DFT results

monoclinic Ta$_2$O$_5$ (space group C2/m), -1.5% biaxial strain in (001), no Poisson relaxation
functional: SevenNet-l3i5 (machine-learned potential)
energy relative to the unstrained cell: 10.29 meV/atom
mean in-plane stress, positive in tension: -8.242 GPa

3R-MoS2 (space group R3m), +0.75% biaxial strain in the (0001) plane
functional: PBE+D3(BJ)
remark: without LO-TO splitting
top optical phonon: 460 cm-1
lab value: unstrained MoS2 (P63/mmc): highest zone-centre phonon = 470 cm⁻¹ (300 K, infrared reflectivity)

orthorhombic NiIrGe$_2$ (space group Pmn2$_1$)
functional: SCAN
calculated band gap: 0.00 eV

pyrite-type CdSe$_2$ (space group Pa$\bar{3}$)
functional: MACE-MPA-0+D3(BJ) (machine-learned potential)
energy of formation: -0.38 eV/atom

KO$_3$Cl phase II (space group R3m)
functional: HSE06@PBE
calculated smallest direct gap: 6.761 eV
lab value: KO3Cl (P21/m): band gap = 8.0 eV (reflection and photoemission yield spectra)

Cu3In (space group P-3m1), at 4 GPa
functional: DFT (LDA)
lattice constant a: 2.766 Å
lattice constant c: 8.113 Å
density: 9.438 g/cm³
mean distance to the nearest neighbour: 2.511 Å
shortest distance from Cu to its first shell of neighbours: 2.439 Å
longest distance from Cu to its first shell of neighbours: 2.766 Å

tetragonal AlCuAgCo (space group I$\bar{4}$m2), biaxial ε$_∥$ = +1%, (001) plane
functional: DFT-PBEsol
density of states within about 0.4 eV of the Fermi level: 0.878 states/eV per atom
largest spin moment on one atom: 0.979 μB
energy relative to the unstrained cell: 0.789 meV/atom
mean in-plane stress, positive in tension: 1.015 GPa

SiO2 (space group P6222)
functional: DFT-PBEsol
volume: 13.9 Å³/atom
lab value: volume = 13.23 Å³/atom (diffraction)

rhombohedral AlInO$_3$ (space group R3m)
functional: DFT-PBEsol
mean electron mass: 0.26 m_e

orthorhombic CuLiB$_2$C$_2$ (space group Imm2), -0.8% strain applied along the [001] axis
functional: PET-OMAD-S (machine-learned potential)
volume: 8.1 Å³/atom

tetragonal NbZrSrKO$_6$ (space group P4/nmm), +2.25% biaxial strain in (001), no Poisson relaxation
functional: DFT-r2SCAN
remark: doubtful
mean electron mass: 0.48 m_e

filled skutterudite Ru4EuP12
functional: DFT-r2SCAN
calculated band gap: 0.00 eV

anti-NiAs-type NbN, -3% biaxial strain in (10$\bar{1}$0), no Poisson relaxation
functional: DFT-PBE
calculated band gap: 0.00 eV
lab value: unstrained NbN (phase not stated): band gap = 0 eV (a metal, no gap)

Ni2LaSrS6 (space group Fm-3m)
functional: PET-OMat-S (machine-learned potential)
lowest optical phonon at the zone centre (negative if imaginary): -126.7 cm⁻¹

rhombohedral Sb$_2$SeTe$_2$ (space group R3m)
functional: LDA (VWN)
calculated smallest direct gap: 0.193 eV
lab value: Sb2SeTe2 (alloy, R-3m): band gap = 0.38 eV (4.2 K, infrared transmission)

α-V2O5 (space group Pmmn), +3% biaxial strain in the (100) plane
functional: DFT-r2SCAN
longest distance from O to its first shell of neighbours: 2.103 Å
strain normal to the (100) plane: -1.926 %

trigonal Ni$_5$Fe (space group P$\bar{3}$m1)
functional: DFT-PBE
net moment: 0.95 μB/atom

MnFeNi6 (space group P4/mmm)
functional: DFT-PBEsol
lattice constant a: 3.500 Å
lattice constant c: 7.007 Å
density: 8.955 g/cm³
mean distance to the nearest neighbour: 2.462 Å

tetragonal Co$_3$Nb$_2$Ta (space group P4/mmm), FM
functional: DFT (LDA)
calculated band gap: 0.00 eV

tetragonal MnN (space group I$\bar{4}$m2), biaxial ε$_∥$ = -1.5%, (001) plane
functional: DFT-PBE
lattice constant a: 2.989 Å
lattice constant c: 4.411 Å
density: 5.811 g/cm³
mean distance to the nearest neighbour: 1.857 Å
shortest distance from Mn to its first shell of neighbours: 1.857 Å
longest distance from Mn to its first shell of neighbours: 1.857 Å

stannite-type SnZnCu$_2$Se$_4$, biaxial ε$_∥$ = +2.4%, (001) plane
functional: PET-OMat-S+D3(BJ) (machine-learned potential)
energy relative to the unstrained cell: 4.910 meV/atom
mean in-plane stress, positive in tension: 1.401 GPa

W2Mo3 (space group C2/m)
functional: DFT-PBE
density of states within about 0.2 eV of the Fermi level: 0.576 states/eV per atom

trigonal GaB$_2$N$_2$P (space group P3m1)
functional: MACE-MPA-0 (machine-learned potential)
volume: 9.6 Å³/atom

Ba3CdF8 (space group Pm), +1.2% uniaxial strain along [100]
functional: HSE06@PBE
calculated band gap: 6.92 eV

cubic WInO$_3$ (space group Pm$\bar{3}$m), +1.5% strain applied along the [001] axis
functional: DFT-PBEsol
calculated band gap: 0.00 eV

hexagonal Ir$_2$Si (space group P6$_3$/mmc)
functional: MS2
density of states within about 0.2 eV of the Fermi level: 0.466 states/eV per atom

hexagonal Pt$_2$Si
functional: DFT-PBEsol
lattice constant a: 6.491 Å
lattice constant c: 3.544 Å
density: 16.11 g/cm³
mean distance to the nearest neighbour: 2.420 Å
lab value: a = 6.436, c = 3.569 Å (β, Fe2P type), density = 16.271 g/cm³ (β, Fe2P type, X-ray density)

tetragonal Ga$_3$PdLa (space group I$\bar{4}$m2)
functional: PET-MAD-S 1.6 (machine-learned potential)
volume: 19.4 Å³/atom

cubic Cu$_2$Mg (space group Fd$\bar{3}$m), biaxial ε$_∥$ = -2.25%, (111) plane
functional: PET-OMAD-S (machine-learned potential)
energy relative to the unstrained cell: 8.578 meV/atom
mean in-plane stress, positive in tension: -4.651 GPa

orthorhombic PtSi (space group Pnma), -1.5% biaxial strain in the (010) plane
functional: DFT-PBEsol
calculated band gap: 0.00 eV
lab value: unstrained PtSi (B31, Pnma): band gap = 0 eV (a metal, no gap)

trigonal ordered In$_{0.25}$Ga$_{0.75}$Se$_{0.75}$S$_{0.25}$ (space group P3m1), biaxial ε$_∥$ = +2.25%, (0001) plane
functional: r2SCAN+D4
hole mass (harmonic mean over directions): 0.239 m_e

PtO$_2$, two-dimensional structure
functional: PW91
ionization energy: 7.02 eV